Calculated properties

With GGA-PBEsol, we obtain for a freestanding sheet of InGaS2 (-1.5% in-plane uniaxial strain perpendicular to the shortest lattice vector) an average nearest-neighbor distance of 2.418 Å, a vertical height h between the lowest and highest atoms of 4.931 Å, a shortest center-to-vertex distance in the S coordination polyhedron of 2.357 Å, a longest S–X distance (X = first-shell neighbor) of 2.484 Å and a resulting in-plane strain in the transverse direction of 0.479 %.
Calculations on Rb2KInF6 (Fm-3m) with WC yield a m_e* of 0.58 m_0.
Calculations on Cr2PAs (P-6m2) with GGA-PBE yield an E_form of -0.28 eV per atom.
With PET-MAD-S 1.6 (machine-learned potential), we obtain for Al3P2As (P3m1) (+6.75% shear, axes [1-100] and [11-20]) a strain energy per atom of 14.39 meV atom⁻¹ and a τ of 3.312 GPa.
In the lab, TiO2 (Pbca) shows a volume of 10.72 Å³/atom (diffraction). With Buckingham (force field), we obtain for brookite (TiO2) a volume of 10.6 Å³/atom.
With GGA-PBEsol, we obtain for Ga2NP (R3m) a volume of 15.5 Å³/atom.
With r²SCAN, we obtain for InAl3Sb4 (R3m) a lowest optical phonon frequency at Γ (imaginary shown as negative) of 35.04 cm⁻¹.
Calculations on MoVS2Se2 (P-6m2) (biaxial ε_∥ = +0.75%, (0001) plane) with PBE+D3(BJ) yield an out-of-plane strain ε_⊥ for the (0001) orientation of -0.318 %.
Calculations on Ru3Ir (Pmm2) with GGA-PBEsol yield an electronic DOS in a window of about ±0.2 eV centered on the Fermi energy of 0.787 states/eV per atom and a Fermi velocity averaged over the Fermi surface of 5.948 10⁵ m/s.
Calculations on AgNa4Cl5 (Immm) (biaxial ε_∥ = -1.5%, (001) plane) with GGA-PBEsol yield a volume of 21.1 Å³/atom.
Calculations on SnPb3Se3Te (Pm) with LDA (remark: doubtful: it includes the strain energy of another functional's geometry) yield an E_form of -0.41 eV per atom.
Calculations on Al4NPAs2 (R3m) with GFN1-xTB (tight binding) yield a lowest optical phonon frequency at Γ (imaginary shown as negative) of 30.79 cm⁻¹.